In the lab, unstrained In6WO12 (R-3) shows a volume of 12.19 Å³/atom (diffraction). With HSE06, we obtain for In6WO12 in R-3 ((10-10)-plane biaxial strain: +2.4%) a V/N of 13 Å³ per atom.